Within DFT (r2SCAN), BaLu₂Se₄ (Pnma) is found to have a cell volume per atom of 28 A^3/atom. Experimentally, it has a volume of 27.54 Å³/atom (293 K, diffraction).

Within DFT (r2SCAN), ZrSi₂N₄ (Cc) is found to have a net spin moment of 0.0 μ_B/atom.

Within DFT (r2SCAN), Co2NbSi (Cm) is found to have a cell volume per atom of 12 A^3/atom.

KAgFeF₆ (I-4) was studied in r2SCAN+U, where its formation energy from the elements equals -2.3 eV atom⁻¹.

Co₃RhSi₂ (P4/mmm) was studied in DFT (r2SCAN), where its computed band gap equals 0.0 eV.

wurtzite lithium bromide (type: rock salt) was studied in the RPA on a second structure type (on r2SCAN's orbitals), where its RPA total energy of the NaCl-type polymorph relative to this structure equals 4 meV/atom.

NiP₂Se₇ (C2/m) was studied in r2SCAN+rVV10, where its theoretical density equals 4.36 g/cm³, its E_hull (compound itself excluded from the hull) equals 90 meV/atom and its E_coh per atom equals 3.16 eV atom⁻¹.

Zn2SiO4 (Fd-3m) was studied in hybrid DFT (HSE06), where its net spin moment equals 0.0 μ_B/atom.

SmIn5Al6O18 (Pmc21) was studied in hybrid DFT (HSE06), where its E (HSE06) equals 295 GPa, its modulus of rigidity from HSE06 equals 116 GPa and its B equals 219 GPa.

Within r2SCAN+rVV10, Re₃Se₄F (P-1) is found to have a shear modulus G of 26 GPa and a Young modulus of 64 GPa.

Within DFT (r2SCAN), Cu₂ScAlO₄ (P312) is found to have a net spin moment of 0.0 μ_B/atom.

Mg₂Zn₂SiN₄ (Pbca) was studied in DFT (r2SCAN), where its formation energy from the elements equals -0.8 eV atom⁻¹.

a (1-11)-oriented Ag₂MnCO₂F₆ surface (P-1) was studied in DFT (r2SCAN), where its specific surface energy equals 0.1 J m⁻².

Within hybrid DFT (HSE06), HgAs₂S₄ (P1) is found to have a computed smallest direct band-gap energy Eg,dir of 2.21 eV and a computed band-gap energy (incl. SOC) of 1.57 eV.

Within r2SCAN+rVV10, NaGaSn7 (P31) is found to have a formation energy from the elements of -0.1 eV atom⁻¹.

The (110) surface of cubic LaAlO3 (Pm-3m) was studied in DFT (r2SCAN) (remark: may be polar), where its specific surface energy equals 4.6 J m⁻².

KTeCl₆ (C2/c) was studied in r2SCAN+rVV10, where its theoretical density equals 2.74 g/cm³, its E_hull (compound itself excluded from the hull) equals 36 meV/atom and its E_coh per atom equals 2.49 eV atom⁻¹.

Within r2SCAN+rVV10, Ag2CuPO4 (P21/c) is found to have a theoretical density of 6.12 g/cm³, an E_coh per atom of 4.49 eV atom⁻¹ and a total density of states (TDOS) at EF of 0.127 per eV per atom.

Within r2SCAN+rVV10, AuWSe₃ (P-3m1) is found to have a theoretical density of 9.75 g/cm³, an E_hull (compound itself excluded from the hull) of 154 meV/atom, an E_coh per atom of 4.31 eV atom⁻¹ and a total density of states (TDOS) at EF of 0.30 per eV per atom.

Within r2SCAN+U, Al₂Ti₃O₅ (P-1) is found to have a formation energy from the elements of -2.7 eV atom⁻¹.

Cu₂As (P4/nmm) (ISPIN = 1) was studied in r2SCAN+rVV10, where its formation energy from the elements equals 0.0 eV atom⁻¹.

Within r2SCAN+rVV10, BiMg₃O₅ (P1) is found to have a net spin moment of 0.0 μ_B/atom.

Cs₂Cu₃SbF₁₁ (Cm) was studied in r2SCAN+U, where its shear modulus G equals 18 GPa and its Young modulus equals 46 GPa.

Within r2SCAN+U, Ni₂ZrO₅ (Pbam) is found to have a cell volume per atom of 10 A^3/atom.